DFT results

formula	space group	case	theory	remark	magnetic moment per atom [Bohr magnetons per atom]	measured
VPt7	Fm-3m	at 8 GPa	PBEsol+SOC	doubtful	0.13	-
FePtPd14	Amm2	-	HISS	-	0.61	-
ReTiV2S8	Pmm2	ordered Pmm2 structure with 0% unlike-atom pairs	HSE06+D3(BJ)	-	0.17	-
PdCo2RhO6	R3	R3 order with 100% unlike pairs	r2SCAN meta-GGA	-	0.30	-
MnBeS2	I-42d	at a pressure of 3 GPa	WC	-	0.00	-
CaFeSb2O6	R3	on the lattice of CaFeBi2O6	GGA-PBEsol	-	0.40	-
CsCl-type FeCo	-	-	AM05	-	2.25	saturation moment per atom 2.42 μB (magnetization)
Ni7PdPtMn3	Pmmm	at a pressure of 6 GPa	GGA-PBEsol	-	1.17	-
CuAlCo5	I4mm	+1.6% biaxial strain in (001), no Poisson relaxation	GGA-PBEsol	-	0.95	-
WIr2Co	I4/mmm	-	SCAN	-	0.46	-
Pt2RhFe5	I4/mmm	(001)-plane biaxial strain: +2%	DFT-LDA	-	1.66	-
Fe8Zr2SiGe3	Amm2	ferromagnetic (100) planes stacked antiferromagnetically	HSE06 hybrid DFT	-	0.00	-
LiMnAu4Zn2	P4/mmm	on the lattice of MnFeAu4Zn2	r2SCAN meta-GGA	-	0.55	-
InDySe2	R-3m	-	optB88-vdW+U	-	1.16	-
AuCoRh2Mg4	R-3m	-	GGA-PBEsol	-	0.08	-
Nb2Co4Si3	P-3m1	on the lattice of Nb2Co4Al3	r2SCAN meta-GGA	-	0.52	-
AlNiRhMn	Pmmm	-	HSE06 hybrid DFT	-	1.27	-
NiFe2Se4	C2/m	-0.75% biaxial strain in the (001) plane	r2SCAN meta-GGA	-	0.70	-
Ni6PtMn2	C2/m	-	AM05	-	1.13	-
PuSi2	P6/mmm	-	HISS	not the ground state	1.56	-
Al4AuCo3	P3m1	-	GGA-PBEsol	-	0.45	-
HfVS3Te	P3m1	-	HSE06 hybrid DFT	-	0.23	-
Fe3GeO4	I-42m	-	LDA+U	not the ground state	1.50	-
UAsTe	P4/nmm	-	PBEsol+SOC	-	0.60	UAsTe (I4/mmm): saturation moment per atom 0.43 μB (magnetization)
Sn2CoCu4S7	C2	-	r2SCAN meta-GGA	not the ground state	0.21	-
LaVO3	Imma	on the lattice of LaCrO3	r2SCAN meta-GGA	-	0.00	-
Ni5PdPtMn	P4/mmm	-	rSCAN	-	0.97	-
AlB2-type CrB2	-	(0001)-plane biaxial strain: +2%	r2SCAN meta-GGA	-	0.68	-
NiPd4	R-3m	FM	r2SCAN meta-GGA	-	0.47	-
ZnFe4Ta	F-43m	-	r2SCAN meta-GGA	-	1.20	-
GaAl3Ru4V4Nb4	P-43m	-	revTPSS	-	0.73	-
SnCoMn2	F-43m	-	HSE06 hybrid DFT	-	2.25	saturation moment per atom 0.745 μB (polycrystal, 5 K, SQUID)